Ge₃SiO₈ in Immm, No. 71 | evGW0 from r2SCAN | smallest direct gap from eigenvalue self-consistent GW0: 5.51 eV
Na₂GeS₃ in P2₁/c, No. 14 | evGW0 from r2SCAN | smallest direct gap from eigenvalue self-consistent GW0: 4.72 eV
w-BAs | evGW0 from r2SCAN | smallest direct gap from eigenvalue self-consistent GW0: 3.19 eV; vs measured: BAs (F-43m): smallest direct gap 4.12 eV (298 K, ellipsometry)
Li₂BaTe₂ in Pnma, No. 62 | evGW0 from r2SCAN | smallest direct gap from eigenvalue self-consistent GW0: 3.38 eV
LiLa3Y3Al3Se14 in P3 | evGW0 from r2SCAN | smallest direct gap from eigenvalue self-consistent GW0: 4.01 eV
KNbS2 in P63/mmc | evGW0 from r2SCAN | smallest direct gap from eigenvalue self-consistent GW0: 1.81 eV
ZnGa2GeN4 in Pmn21 | evGW0 from r2SCAN | smallest direct gap from eigenvalue self-consistent GW0: 3.64 eV; vs measured: ZnGa2GeN4 (alloy, P63mc): band gap 3.02 eV
wurtzite-derived Mg₂PN₃ | evGW0 from r2SCAN | smallest direct gap from eigenvalue self-consistent GW0: 6.80 eV